Computed values

Within RPBE, the lithium titanium tungsten oxide Li₂TiWO₆ (R3) (remark: doubtful: it includes the strain energy of another functional's geometry) is found to have an E_f of -2.3 eV atom⁻¹. Within WC, diamond-cubic Ge (Fd-3m) (at 3 GPa) is found to have a mean atomic volume of 22 Å3/atom. Experiment gives Ge (Fd-3m) at ambient pressure a volume of 22.63 Å³/atom (298 K, diffraction). A sheet of Hf2Te3Se was studied in HSEsol (remark: doubtful: the step to a band edge, which was taken from another method's bands, may not hold here), where its electron affinity χ equals 4.8 eV. the Ca-Pt compound CaPt₅ (P6/mmm) was studied in LAK, where its mean density of states in a window of roughly ±0.2 eV centred on EF equals 0.560 states/eV per atom. silica (Pna2₁) (-3% uniaxial strain along [001]) was studied in HSE06@PBE, where its computed band-gap energy equals 7.5 eV. Measurements on unstrained SiO2 (phase not stated) find a band gap of 8.6 eV (bulk). Mg4Hg4S5Se3 (R3m) was studied in GGA-PBE (remark: doubtful: the gap is so narrow that the bands may be crossed or inverted), where its computed minimum direct band gap equals 0.032 eV. CrMoO6 (P4mm) was studied in SevenNet-l3i5 (machine-learned potential) (remark: doubtful: it relaxed to a cell whose proportions differ from the given one's by over 8%), where its mean atomic volume equals 15 Å3/atom. Within PBE0@PBE, aluminum arsenide (+1.6% biaxial strain in the (110) plane) is found to have a computed band-gap energy of 2.6 eV. Measurements on unstrained AlAs (zincblende, F-43m) find a band gap of 2.15 eV (298 K). PbK₂ClF₆ (Fm3̄m) (at 2 GPa) was studied in DFT-LDA, where its computed band-gap energy equals 0.0 eV. Within SCAN, CsCl-type PdMn (remark: not the ground state) is found to have a mean density of states in a window of roughly ±0.2 eV centred on EF of 0.504 states/eV per atom, a spin polarization ratio near the Fermi energy of -46.50 % and a maximum local spin moment of 4.142 μ_B. In experiments on PdMn (CuAuI type, P4/mmm), the ordered moment is 4.4 μB (for Mn, 298 K, neutron diffraction). SiGe₅P₈ (Pm) (at 4 GPa) was studied in AM05, where its mean atomic volume equals 21 Å3/atom. Cs2SnPbCl6 (P4/mmm) (at 8 GPa) was studied in GGA-PBEsol, where its cell parameter a equals 5.206 Å, its c-axis lattice parameter equals 10.40 Å, its density equals 4.738 g/cm3, its average nearest-neighbor distance ⟨dNN⟩ equals 2.804 Å and its average distance from the Pb site to its 6 nearest neighbors equals 2.614 Å. Ge₂Sb₂Se₅ (P3̄m1) was studied in DFT-LDA, where its E_f equals -0.3 eV atom⁻¹. Within WC, defect chalcopyrite CdAl2S4 (I-4) is found to have a mean atomic volume of 22 Å3/atom. As measured, it has a volume of 22.82 Å³/atom (diffraction). the Ag-Ni-Al compound AgNi₃Al₄ (P4/mmm) was studied in rVV10, where its E_f equals -0.5 eV atom⁻¹. the zirconium copper oxide ZrCu₃O₄ (P2/m) (at 1.5 GPa) was studied in r²SCAN, where its total magnetic moment per atom equals 0.1 Bohr magnetons per atom. AlB₄N₅ (R3m) (+1% biaxial strain in the (10-10) plane) was studied in GGA-PBEsol, where its electron effective mass m* equals 0.50 mₑ. Hf2CN (P4/mmm) (at 8 GPa) was studied in GGA-PBE, where its mean atomic volume equals 12 Å3/atom. Within GGA-PBE, aluminum antimonide (Cmcm) (-3% uniaxial strain along [010]) (remark: without LO-TO splitting) is found to have a top zone-centre optical mode of 240 cm-1. Experiment gives unstrained AlSb (F-43m) a highest zone-centre phonon of 319 cm⁻¹ (infrared reststrahlen reflectivity). the scandium hafnium zirconium oxide Sc₄HfZrO₁₀ (Amm2) (-1.5% biaxial strain in the (001) plane) was studied in GGA-PBEsol, where its mean atomic volume equals 13 Å3/atom. Within GGA-PBE, SnGeSi₂P₄ (I4̄) is found to have an E_f of 0.1 eV atom⁻¹. Within optB88-vdW, the lanthanum silver lead silicide La₂AgPbSi₂ (Imm2) is found to have a mean density of states in a window of roughly ±0.2 eV centred on EF of 0.535 states/eV per atom. Within GGA-PBE, MoWCSi (Pmm2) is found to have a lowest zone-center optical phonon frequency (negative if imaginary) of 119.7 cm-1. Within EAM (force field), the Ti-Cu compound TiCu (P6̄m2) (remark: doubtful: it relaxed to a cell whose proportions differ from the given one's by over 8%) is found to have a mean atomic volume of 15 Å3/atom. In the lab, TiCu (P4/mmm) shows a volume of 14.08 Å³/atom (diffraction).